DFT results

rhombohedral HgCdSeS (R3m, #160), (01-18) surface plane, terminated by CdS (out of HgCdSeS), with HgCdSeS beneath and, on the other side, terminated by HgSe (out of HgCdSeS), with HgCdSeS beneath; r2SCAN+rVV10; average surface formation energy: 0.47 J/m²; average of the principal surface stresses (mean of both faces, tension positive): 0.2 N/m
orthorhombic Ga<sub>2</sub>AlN<sub>3</sub> (Imm2, #44); r²SCAN; closest Al–N contact distance: 1.88 angstrom; closest Ga–N contact distance: 1.95 angstrom
monoclinic ordered Hf<sub>0.5</sub>Zr<sub>0.5</sub>O<sub>2</sub> (Pc, #7), O–O defect pair (O<sub>i</sub>–O<sub>i</sub>), ordered alloy structure; r²SCAN (remark: the host may rearrange around O_i–O_i(+4); O_i–O_i(+4) may not be converged); metastable (+4/+3) defect level above the top of the valence band: 0.12 eV
monoclinic InGaZnO<sub>4</sub> (P2/m, #10), vacancy–vacancy defect pair (V<sub>In</sub>–V<sub>O</sub>), ordered alloy structure; PBE0; association energy for (V<sub>In</sub>-V<sub>O</sub>)<sup>0</sup> from V<sub>In</sub><sup>-2</sup> + V<sub>O</sub><sup>+2</sup> (energy released on pairing): 2.26 eV; association energy for (V<sub>In</sub>-V<sub>O</sub>)<sup>-1</sup> from V<sub>In</sub><sup>-3</sup> + V<sub>O</sub><sup>+2</sup> (energy released on pairing): 2.63 eV
GeSi7 (P-43m), Ge vacancy; r2SCAN with HSE06 band edges; ZPL position for hole capture by a center of charge -1: 0.75 eV; E<sub>rel</sub> (h⁺ capture at q = -1): 0.14 eV; average phonon energy for hole capture in charge state -1: 31 meV; HR factor S, lower limit (h⁺ capture, charge state -1): 4.7; classical barrier for nonradiative hole capture in charge state -1: 0.62 eV; PL peak position for radiative hole capture by the -1 charge state: 0.60 eV
antifluorite K<sub>2</sub>Te, F replacing Te, at the defect's most favorable μ limit; r2SCAN+rVV10 with HSE06 band edges; formation energy at the VBM for charge state +1: -0.63 eV; formation energy at the VBM for charge state 0: 1.44 eV; formation energy at the VBM for charge state -1: 4.45 eV
Y3InC (Pm-3m), (100) surface, ending in YIn over Y2C and, on the other side, ending in Y2C over YIn; r²SCAN; average surface formation energy: 1.25 J/m²; average of the principal surface stresses (mean of both faces, tension positive): 0.9 N/m
rhombohedral CuSbSe<sub>2</sub> (R3m, #160); r2SCAN+rVV10; ΔE<sub>f</sub>: -0.12 eV/atom; vs lab value: CuSbSe2 (Pnma): formation enthalpy = -98.49 kJ/mol (powder, 298 K, EMF)